r2SCAN meta-GGA run on AlTiO3 (#2), (111) surface finished: surface energy σ = 1.32 J/m2
GGA-PBEsol run on ZrGe (#225) finished: ΔEf = -0.81 eV per atom
r2SCAN meta-GGA run on TaNb11Si11B (#44), (231) surface finished: surface energy σ = 1.50 J/m2
HSE06+D3 run on SnSe (#62) finished: net spin moment = 0.00 μB per atom
r2SCAN+U run on MoO3 (#148) finished: average volume per atom = 13.5 Å3/atom; vs expt.: MoO3 (Pnma): volume 12.69 Å³/atom (diffraction)
r2SCAN meta-GGA run on Ni6Pt (#12) finished: mass per unit volume = 11.42 g/cm3, energy relative to the most stable decomposition products = 31 meV atom⁻¹, cohesive energy (E_coh) = 4.82 eV per atom, DOS(EF) = 1.23 per eV per atom
r2SCAN+rVV10 run on In10Ga4Se21 (P31c) finished: average volume per atom = 27.1 Å3/atom
r2SCAN meta-GGA run on Y3Ni2RhSb3 (#44) finished: average volume per atom = 21.9 Å3/atom